Computed values

| Formula | Space group | Case | Theory | Result | expt. |
|---|---|---|---|---|---|
| Ga2Os6Hf5 | I4/mmm | - | r2SCAN | bulk modulus 232 GPa | - |
| CHS3 | P2_1 | - | r2SCAN+rVV10 | formation energy 0.0 eV per atom | - |
| Sn2Ti3N2 | R-3m | - | PBEsol | volume 14 Å³ per atom | - |
| Ga2ZnCaBaGeO8 | Pc | - | HSE06 | calculated least direct gap 4.73 eV | - |
| Sn3ZnAg7GdTe4Se8 | P1 | - | r2SCAN+rVV10 | shear modulus 9 GPa; Young's modulus 24 GPa | - |
| Au5K | P6/mmm | - | PBEsol | density 13.64 g/cm³; energy above competing phases -33 meV/atom; states at Fermi level 0.22 per eV per atom | - |
| GaBe8Zn3Te12 | P1 | - | r2SCANh | formation energy -0.5 eV per atom | - |
| Na8Sn4O11 | P1 | - | r2SCAN | bulk modulus 78 GPa | - |
| Nb3Cd | P4/nmm | (001) surface | r2SCAN | work function 4.0 eV | - |
| Ca3GeSe2S2 | Pmn21 | - | G0W0 with spin-orbit coupling | calculated band gap 1.4 eV | - |
| Hg2Hf2N(01-12) slab | P-3m1 | - | r2SCAN | work function 3.9 eV | - |
| HfSrSiO5 | C2/c | - | HSE06 | volume 13 Å³ per atom | - |
| Sc23TlSe24S24 | P1 | - | r2SCAN | density 4.15 g/cm³; energy above competing phases 85 meV/atom; cohesive energy 4.77 eV/atom | - |
| chalcopyrite ZnSiAs2 | I-42d | - | HSE06 | calculated least direct gap 1.78 eV; calculated band gap with spin-orbit coupling 1.72 eV; density 4.66 g/cm³; energy above competing phases -92 meV/atom | smallest direct gap 2.13 eV (chalcopyrite, 298 K), band gap 1.74 eV (chalcopyrite, 300 K), density 4.7 g/cm³ (chalcopyrite) |
| ordered BeGe0.5Si0.5P2 | I-42m | - | HSE06+D3 | calculated least direct gap 1.82 eV; calculated band gap with spin-orbit coupling 1.15 eV; density 3.08 g/cm³; energy above competing phases 3 meV/atom | - |
| V6Sc3C8(2-1-11) slab | P31m | - | r2SCAN | surface energy 2.1 J/m² | - |
| half-Heusler SnPtTi | F-43m | hydrogen interstitial | the study of a defect (r2SCAN, against HSE06's band edges) | defect's formation energy in mid-gap, under the growth that favours it 1.62 eV; formation energy of interstitial H⁺ at the valence-band top 0.97 eV | - |
| Nb2WRe5N12 | P321 | - | PBEsol | bulk modulus 256 GPa | - |
| Al3CuLu2(01-15) slab | R-3m | - | r2SCAN | work function 3.7 eV | - |
| Mo3(OH)I5 | C2/c | - | r2SCAN | calculated excess of a free layer's least direct gap over its band gap 0.01 eV; depth of a free layer's highest filled level below the vacuum's 5.33 eV; step in the vacuum level across a free layer 0.00 eV; calculated excess of a free layer's band gap over the crystal's 0.08 eV; net moment of a free layer 0 μB per nm² | - |
| Ba4GeO3 | P21/m | - | r2SCAN | shear modulus 27 GPa; Young's modulus 70 GPa | - |
| ZnAl2O4 spinel | Fd-3m | - | HSE06 | volume 9 Å³ per atom | volume 9.46 Å³/atom (diffraction) |
| Ge11Se20F4 | P-4 | - | HSE06 | calculated band gap 2.5 eV | - |
| ordered Mg0.5Cd0.5SiAs2 | I-4 | - | r2SCAN+rVV10 | bulk modulus 69 GPa | - |